orthorhombic Ti3ZrSr4O12 (Pmmm, No. 47), pressure: 4 GPa | PBEsol | atomic volume 12 A^3/atom
GeSc2SeTe3 (R3m) | rev-vdW-DF2 | atomic volume 27 A^3/atom
trigonal GaInP2 (P3m1, No. 156) | GFN1-xTB (tight binding) | atomic volume 24 A^3/atom
orthorhombic AlGaInSb3 (Imm2, No. 44) | SevenNet-0 (machine-learned potential) | atomic volume 32 A^3/atom
NaLiGa2Te4 (P-42c) | PBEsol | atomic volume 31 A^3/atom
ferroelectric lithium metatantalate, (0001) plane strained biaxially by -2.4% | PET-OMat-S (machine-learned potential) | atomic volume 10 A^3/atom [experiment: unstrained LiTaO3 (R3c): volume = 10.57 Å³/atom (293 K, diffraction)]
tetragonal LaTaO4 (lanthanum orthotantalate) (P-4m2, No. 115) | SevenNet-0 (machine-learned potential) | atomic volume 12 A^3/atom [experiment: LaTaO4 (Cmc21): volume = 13.61 Å³/atom (diffraction)]
bronze-phase titania | LDA | atomic volume 12 A^3/atom [experiment: TiO2 (P42/mnm): volume = 10.41 Å³/atom (diffraction)]
WMoO6 (Imma), +3% biaxial strain in the (001) plane | PET-MAD-S 1.6 (machine-learned potential) | atomic volume 14 A^3/atom
monoclinic W3Ge2Si4 (Cm, No. 8), (100) plane strained biaxially by +2.25% | PET-OMat-S (machine-learned potential) | atomic volume 15 A^3/atom
Cd2BVO6 (R3) | PET-OMat-S (machine-learned potential) | atomic volume 12 A^3/atom
4H-ZnS (P63mc), +1.2% biaxial strain in the (0001) plane | PBE | atomic volume 21 A^3/atom [experiment: unstrained ZnS (4-layer polytype, P63mc): volume = 19.81 Å³/atom (diffraction)]
trigonal InAuSeTe (P3m1, No. 156), pressure: 6 GPa | PBEsol+D3(BJ) | atomic volume 26 A^3/atom
cubic Cd3SrF8 (Pm-3m, No. 221), pressure: 4 GPa | PBEsol | atomic volume 13 A^3/atom
trigonal Ti2HfN3 (P-3m1, No. 164), under uniaxial strain of -1.5% in the [0001] direction | optB88-vdW | atomic volume 10 A^3/atom
W2Sn2Se3Te5 (P3m1) | rev-vdW-DF2 | atomic volume 27 A^3/atom
rhombohedral AuSbS2 (R3m, No. 160) | vdW-DF | atomic volume 28 A^3/atom
NiBrI (R3m), +2% biaxial strain in the (0001) plane | rev-vdW-DF2 | atomic volume 26 A^3/atom
trigonal GaIn2Sb2As (P3m1, No. 156) | SevenNet-0 (machine-learned potential) | atomic volume 32 A^3/atom
tetragonal CaLa2S4 (calcium lanthanum sulphide) (I-42d, No. 122) | PET-MAD-S 1.6 (machine-learned potential) | atomic volume 24 A^3/atom
ZrHfN (Pmn21) | MACE-MPA-0 (machine-learned potential) | atomic volume 16 A^3/atom
hexagonal Ga2SeS (P6_3mc, No. 186), (0001) plane strained biaxially by -1% | BLYP+D3(BJ) | atomic volume 23 A^3/atom
hexagonal cesium magnesium trichloride, (0001) plane strained biaxially by -1.5% | PET-OMAD-S (machine-learned potential) | atomic volume 27 A^3/atom
monoclinic Al6NbTa (C2/m, No. 12), (001) plane strained biaxially by +3.6% | PET-MAD-S 1.6 (machine-learned potential) | atomic volume 17 A^3/atom